Calculated properties

In the lab, CuGaO2 (R-3m) shows a volume of 11.32 Å³/atom (diffraction). With MACE-MPA-0 (machine-learned potential), we obtain for CuGaO2 [R3m] a volume of 12.6 Å³ per atom.
Calculations on InAlN2 [R-3m] with DFT (PBE) (remark: without LO-TO splitting) yield a highest zone-center phonon frequency of 590 cm⁻¹.